First-principles data

1. α-GeSe (space group Pnma), sheet, 1 layer: LDA CBM depth below vacuum 3.66 eV; vs expt.: GeSe (Pnma): electron affinity = 4.27 eV (ionisation energy less the band gap)
2. BiSb3Se2Te4, ultrathin sheet: PBE+D3 CBM depth below vacuum 4.40 eV
3. HfSe3, sheet: PBE CBM depth below vacuum 5.01 eV
4. TiS2 (space group P63/mmc, no. 194), ultrathin sheet, 2-layer: HSE06 CBM depth below vacuum 5.77 eV
5. HfO2, (001) surface slab, roughly 10 angstroms thick: PBEsol CBM depth below vacuum 3.64 eV
6. HfZrO4, (010) surface slab, thickness ≈ 10 Å, indices referred to the ordered cell: HSE06@PBE CBM depth below vacuum 3.01 eV
7. AlSe (space group C2/m, no. 12), ultrathin sheet, 4-layer: r2SCAN+D3(BJ) CBM depth below vacuum 3.47 eV
8. (10-11) ilmenite-type CdTiO3 surface, slab thickness = 4.3 Å: PBEsol CBM depth below vacuum 3.58 eV
9. KF (space group Fm-3m), (001) surface, 13.5 Å film: PBE+D3 CBM depth below vacuum 0.60 eV
10. wurtzite CuCl (space group P63mc), (10-10) surface, 16.6 Å film: PBEsol CBM depth below vacuum 4.35 eV
11. (11-20) Ga2NAs surface (space group R3m, no. 160), slab thickness = 3.6 Å: r2SCAN CBM depth below vacuum 3.30 eV
12. Ge2SSe (space group Pm, no. 6), ultrathin sheet, 2-layer: LDA (remark: doubtful) CBM depth below vacuum 3.88 eV
13. GeSi2N4 (space group P21/m), (010) surface, 5.9 Å film: HSE06@PBE CBM depth below vacuum 4.09 eV
14. (100) rutile MgF2 surface, slab thickness = 11.6 Å: HSE06@PBE CBM depth below vacuum 2.60 eV
15. (11-20) InAl2BP4 surface (space group P3m1, no. 156), slab thickness = 7.5 Å: PBEsol+D3 CBM depth below vacuum 3.99 eV
16. (110) cubic ZnS surface, slab thickness = 5.7 Å: LDA CBM depth below vacuum 3.91 eV; vs expt.: electron affinity = 3.8 eV ((110) face, photoemission ionisation energy minus band gap)
17. (100) perovskite CaTiO3 surface (space group Pnma, no. 62), slab thickness = 5.4 Å: PBEsol CBM depth below vacuum 3.21 eV
18. InGaSe2 (space group R3m), sheet, 2 layers: LDA (remark: doubtful) CBM depth below vacuum 5.11 eV
19. GeSiN2O (space group P21), (100) surface, 9.6 Å film: LDA CBM depth below vacuum 4.27 eV
20. (11-20) Al4P2AsSb surface (space group R3m, no. 160), slab thickness = 4.0 Å: PBE+D3(BJ) CBM depth below vacuum 3.76 eV
21. wurtzite ZnO (space group P63mc), (10-10) surface, 5.6 Å film: LDA CBM depth below vacuum 4.75 eV; vs expt.: electron affinity = 4.6 eV ((10-10) face)
22. MgH2O2, Cd substituting for Mg (Cd_Mg) in a sheet, 1-in-7 replacement: HSE06@PBE CBM depth below vacuum 1.07 eV
23. AgCuBr2 (space group R3m), (11-20) surface, 8.4 Å film: PBEsol CBM depth below vacuum 4.32 eV
24. MoSeTe (space group R3m), sheet, 1 layer: LDA (remark: doubtful) CBM depth below vacuum 4.40 eV